Simulation summary

Crystal & Space group & System & Functional & Remark & Result & experiment \\
\hline
In$_3$GaSe$_3$S & Cm, #8 & - & PBE+D3(BJ) & - & hole mass (harmonic mean over directions) 0.179 m_e & - \\
RuNiAl$_6$ & P$\bar{6}$m2, #187 & (11$\bar{2}$0) surface, 6.3 Å thick layer & LDA & - & computed band gap 0.00 eV & - \\
orthorhombic OsB2 & Pmmn & neutral B interstitial, 24-atom cell, Os-rich & PBE & doubtful: it includes the strain energy of another functional's geometry & defect formation energy 4.04 eV & - \\
Ti4Al2CN & P-3m1 & (10-10) surface, 13.0 Å film & PBE & - & density of states within about 0.2 eV of the Fermi level 0.641 states/eV per atom & - \\
ullmannite (nickel antimony sulfide) & - & - & PET-OMat-S (machine-learned potential) & - & volume 17.5 Å³/atom & volume = 16.95 Å³/atom (diffraction) \\
Ti3Co3SiGe2 & P-6 & - & r²SCAN & - & density of states within about 0.4 eV of the Fermi level 0.613 states/eV per atom; spin polarisation near the Fermi level 3.83 %; largest spin moment on one atom 0.668 μB & - \\
ordered Sn$_{0.5}$Ge$_{0.5}$ & R$\bar{3}$m, #166 & antimony atom occupying a tin lattice site (Sb$_{Sn}$), 1-in-14 replacement & PBEsol & - & lattice constant a 4.323 Å; lattice constant c 21.43 Å; mean distance from the doped site to its 4 nearest neighbours 2.763 Å; change in volume per atom 0.428 % & - \\
ilmenite (TiFeO$_3$) & - & (0001) surface, 9.2 Å thick layer & r²SCAN & - & largest spin moment on one atom 3.494 μB & - \\
scheelite-type lutetium orthovanadate & - & - & AM05 & doubtful: it includes the strain energy of another functional's geometry & energy of formation -3.03 eV/atom & - \\
PtNiGe & Pmmn & Cu substituting for Ni, 25% Cu & LDA & - & density of states within about 0.4 eV of the Fermi level 0.435 states/eV per atom & - \\
Cu$_2$CdTiS$_4$ & I$\bar{4}$2m, #121 & - & HSE06+D3(BJ) & - & computed band gap 1.78 eV & - \\
TaZrS$_4$ & P2/m, #10 & - & PBEsol & doubtful: it includes the strain energy of another functional's geometry & energy of formation -1.32 eV/atom & - \\